Crystal & Space group & Case & Functional & Result & experiment \\
\hline
VNbC$_{2}$ (vanadium niobium carbide) & No. 187 & under biaxial strain of -3% in the (0001) plane, other dimensions fixed & GGA-PBE & density of states within about 0.2 eV of the Fermi energy 0.540 states/eV per atom; average Fermi velocity 3.839 10⁵ m/s; strain-induced change in total energy 41.36 meV per atom; average in-plane stress (tensile positive) -23.16 GPa & - \\
InAl3As4 & R3m & -0.8% biaxial strain in the (0001) plane & GGA-PBE & hole effective mass (harmonic mean over directions) 0.190 m0; strain-induced change in total energy 1.406 meV per atom; average in-plane stress (tensile positive) -1.127 GPa & - \\
Ba2TiTaO6 & P4/mmm & - & GGA-PBEsol & unit-cell edge length a 4.038 Å; unit cell dimension c 8.093 Å; density ρ 7.545 g/cc; average distance from each atom to its closest neighbor 2.168 Å; min. O–1NN distance 2.005 Å; longest O bond length in the first coordination shell 2.041 Å & - \\
BrGaS & No. 59 & -2.4% strain applied along the [010] axis & LDA & volume 21.9 Å³ per atom & - \\
NbMnSi (niobium manganese silicide) & No. 189 & (0001) plane strained biaxially by +1.5% & GGA-PBEsol & unit-cell edge length a 6.461 Å; unit cell dimension c 3.369 Å; density ρ 7.196 g/cc; average distance from each atom to its closest neighbor 2.444 Å; min. Nb–1NN distance 2.585 Å; longest Nb bond length in the first coordination shell 2.846 Å & unstrained NbMnSi (P-62m): a = 6.416, c = 3.553 Å (diffraction) \\
LaYAl$_{2}$O$_{6}$ (lanthanum yttrium aluminum oxide) & No. 121 & under an applied pressure of 4.5 GPa & MACE-MPA-0 (machine-learned potential) & volume 10.6 Å³ per atom & - \\
SnPbSi (tin lead silicide) & No. 8 & - & PET-OMat-S (machine-learned potential) & B$_{0}$ 39 GPa & - \\
HgSTeZn & No. 156 & - & Stillinger-Weber (force field) & B$_{0}$ 65 GPa & - \\